Computed values

When a sheet of Bi3Se4 in R-3m (1 layer) is calculated with PBE+D3, the cleavage energy is 0.38 J/m2.

We ran DFT (LDA) on B substituting for C in a sheet of C (1 in 32) (remark: doubtful) and found that its M_tot per cell is 0.348 μB and its largest local magnetic moment (spin contribution) is 0.009 μB.

We ran DFT (r2SCAN) on the (11-20) surface of TiMoC2 in R-3m (4.5 Å film) and found that its surface energy σ is 3.19 J/m2.

When a S-for-Se substitution (next to 3 Nb) in Mo1 Nb1 Se4 in #187 (1 in 16) is calculated with DFT (PBEsol) (remark: doubtful: it includes the strain energy of another functional's geometry), the energy of substitution is -0.46 eV.

We ran r2SCAN+rVV10 on a Bi-for-Hf substitution in Hf1 S4 Sn1 in #164 (1 in 4) (remark: doubtful: two programs disagree under rev-vdW-DF2) and found that its cell parameter along the c axis is 11.85 angstrom and its volume change per atom is 2.448 %.

When Co6 Cu6 P7 Zr2 in #6 is calculated with PET-OMat-S (machine-learned potential), the K0 is 145 GPa.

We ran DFT (LDA) on Li1 Sb1 in #123 (remark: doubtful) and found that its electronic density of states near the Fermi level (within about 0.4 eV) is 0.350 states/eV per atom.

We ran PBE+D3 on GeSi3O8 in P2/m and found that its E_f is -2.37 eV atom⁻¹.

When the (10-10) surface of HfCr2 in P63/mmc (4.3 Å film) is calculated with r2SCAN+rVV10, the electronic density of states near the Fermi level (within about 0.2 eV) is 1.256 states/eV per atom.

When GeSiO4 in P21/c is calculated with DFT (PBE), the length of lattice vector a is 5.170 angstrom, the unit-cell parameter b is 4.368 angstrom and the cell parameter along the c axis is 5.168 angstrom.

When SnGe2N4 in P21/m is calculated with SevenNet-l3i5 (machine-learned potential) (remark: without LO-TO splitting), the maximum zone-center phonon frequency (no LO-TO splitting) is 838 cm-1.

We ran PET-OMat-S (machine-learned potential) on Ti7C2N5 in C2/m and found that its E_f is -1.55 eV atom⁻¹.

When Al1 Ga2 In3 Sb6 in #5 is calculated with PET-OMAD-S (machine-learned potential), the E_f is -0.09 eV atom⁻¹.

When the (001) surface plane of N3 Sc2 Y1 in #63 (4.7 Å film) is calculated with DFT (r2SCAN), the electron affinity χ is 2.15 eV.

When Hf1 S6 Sn2 in #12 is calculated with DFT (LDA) (remark: doubtful: the gap is so narrow that the bands may be inverted), the CBM effective mass is 0.69 m_0.

When the (100) surface plane of Hg2 S2 Te1 Zn1 in #44 (4.3 Å film) is calculated with hybrid DFT (HSE06), the computed E_gap is 2.51 eV.

We ran GFN1-xTB (tight binding) on AlB4N5 in R3m and found that its c33 is 652.0 GPa and its c44 is 172.2 GPa.

We ran DFT (r2SCAN) on neutral Ni on the In site (6-fold site) in In2 Ni3 S2 in #166 (28-atom cell, from the pure elements) (remark: doubtful: it includes the strain energy of another functional's geometry) and found that its defect formation energy is 2.18 eV.

When a Bi-for-Mo substitution (next to 4 S and 2 Se) in a sheet of Mo1 S1 Se1 (8.33% Bi) is calculated with HSE06@PBE, the computed largest eigenvalue gap in the neighborhood of the Fermi level is 0.635 eV, the computed energy separation between the highest filled and lowest empty states is 0.635 eV, the M_tot per cell is 1 μB and the largest local magnetic moment (spin contribution) is 0.252 μB.

We ran SevenNet-l3i5 (machine-learned potential) on the (11-20) surface plane of Al4 Ga1 P2 Sb3 in #160 (8.3 Å film) and found that its surface energy σ is 0.49 J/m2.

When a nanosheet of 2H-molybdenum ditelluride (1 layer) is calculated with DFT (LDA), the computed direct band gap is 1.108 eV. Measurements on bulk MoTe2 (P63/mmc) find a smallest direct gap of 1.06 eV (spectroscopic ellipsometry).

We ran DFT (PBE) on Ca2SnHfO6 in P4mm and found that its mean atomic volume is 13.9 A^3/atom.

When a sheet of CoCl2 is calculated with DFT (PBE), the largest local magnetic moment (spin contribution) is 2.510 μB.

We ran DFT (LDA) on Hf1 Se1 Te1 in #156 and found that its electronic density of states near the Fermi level (within about 0.2 eV) is 0.237 states/eV per atom and its mean magnitude of the group velocity on the Fermi surface is 4.262 10⁵ m/s.

We ran DFT (PBE) on As3 Cd4 Rb1 in #166 (remark: doubtful) and found that its electronic density of states near the Fermi level (within about 0.2 eV) is 0.028 states/eV per atom.

We ran DFT (PBE) on the (110) surface of γ-TiCu in P4/nmm (8.8 Å film) and found that its mean distance to the closest neighbouring atom is 2.562 angstrom, its slab thickness d between the centres of the outermost atoms is 6.579 angstrom and its minimum atomic pair distance r_min is 2.534 angstrom.

When Na2AgCuI4 in P-42m is calculated with DFT (PBEsol), the E_f is -0.80 eV atom⁻¹.

We ran DFT (PBEsol) on the (100) surface of Pb4SnSe5 in I4/mmm (6.4 Å film) and found that its work function φ is 4.07 eV.

We ran DFT (PBE) on Ge1 Pd1 Pt1 Si1 in #26 and found that its mean atomic volume is 16.0 A^3/atom.

We ran hybrid DFT (HSE06) on the (010) surface plane of Sb2 Sc2 Se1 Te5 in #8 (4.0 Å film) and found that its ionization potential (IP) is 5.41 eV.

We ran DFT (PBEsol) on an O-for-N substitution (site 2 of 2) in C1 Hf3 La2 N4 in #166 (8.33% O) and found that its electronic density of states near the Fermi level (within about 0.4 eV) is 0.244 states/eV per atom.

We ran MACE-MPA-0+D3(BJ) (machine-learned potential) on pyrite-type ZnSe2 in Pa-3 and found that its mean atomic volume is 20.9 A^3/atom.